InAl4P2As3 (R3m), +2% uniaxial strain along [0001]
functional: GGA-PBEsol
average volume per atom: 23 Å³/atom

Ge₂HfN₄ (Pm, #6), +3% biaxial strain in the (010) plane
functional: GGA-PBEsol
average volume per atom: 14 Å³/atom

NbP (P6̄m2, #187)
functional: PET-OMat-S (machine-learned potential)
average volume per atom: 16 Å³/atom

beta-Fe₂PO₅ (I4₁/amd, #141)
functional: MACE-MPA-0 (machine-learned potential)
average volume per atom: 12 Å³/atom
experiment: volume 11.13 Å³/atom (17 K, diffraction)

In2Al5As5Sb2 (R3m), -1% biaxial strain in the (0001) plane
functional: PET-OMat-S (machine-learned potential)
average volume per atom: 27 Å³/atom

Pb₃HfTi₂O₉ (Cmmm, #65)
functional: BLYP
average volume per atom: 14 Å³/atom

Na2AgScF6 (Fm-3m)
functional: r²SCAN
average volume per atom: 16 Å³/atom

WP (Fm3̄m, #225)
functional: r²SCAN
average volume per atom: 15 Å³/atom
experiment: WP (Pnma): volume 14.39 Å³/atom (diffraction)

Ga₂Al₂N₃Sb (Pm, #6)
functional: PET-OMAD-S (machine-learned potential)
average volume per atom: 15 Å³/atom

spinel TiS₂
functional: GGA-PBEsol
average volume per atom: 19 Å³/atom
experiment: TiS2 (C2/m): volume 39.12 Å³/atom (diffraction)

BaPbZr₂O₆ (Pmm2, #25), +1% biaxial strain in the (001) plane
functional: LAK
average volume per atom: 15 Å³/atom

HfNF (F-43m), -2.4% uniaxial strain along [111]
functional: GGA-PBE
average volume per atom: 12 Å³/atom

Mg₂HgSeTe₂ (I4̄m2, #119)
functional: GGA-PBEsol
average volume per atom: 31 Å³/atom

ordered ZnS₀.₂₅Se₀.₇₅ (R3m, #160)
functional: MACE-MPA-0+D3(BJ) (machine-learned potential)
average volume per atom: 22 Å³/atom

LiAg₇O₄ (C2/m, #12), -1.5% biaxial strain in the (100) plane
functional: GGA-PBEsol
average volume per atom: 16 Å³/atom

perovskite MgCNi₃
functional: revPBE
average volume per atom: 11 Å³/atom

Sr₂SnTiO₆ (P4/mmm, #123)
functional: GGA-PBEsol
average volume per atom: 13 Å³/atom

Au₂Sb (Fd3̄m, #227)
functional: GGA-PBEsol
average volume per atom: 20 Å³/atom

hexagonal GaN, +1% uniaxial strain along [1-100]
functional: GGA-PBEsol
average volume per atom: 11 Å³/atom
experiment: unstrained GaN (P63mc): volume 11.52 Å³/atom (diffraction)

ordered Cd₀.₅Hg₀.₅Te (Pmc2₁, #26), +2.4% uniaxial strain along [100]
functional: GGA-PBEsol
average volume per atom: 35 Å³/atom

InBAsP (Pmn21)
functional: GGA-PBEsol
average volume per atom: 19 Å³/atom

TiTaAl₂ (P3m1, #156), +1.2% biaxial strain in the (0001) plane
functional: SevenNet-l3i5 (machine-learned potential)
average volume per atom: 17 Å³/atom

IrMn (Cmmm, #65)
functional: r²SCAN
remark: not the ground state
average volume per atom: 14 Å³/atom
experiment: IrMn (P4/mmm): volume 13.53 Å³/atom (diffraction)

ordered Sc₀.₅Al₀.₅N (C2/m, #12)
functional: CHGNet 0.3.0 (machine-learned potential)
average volume per atom: 10 Å³/atom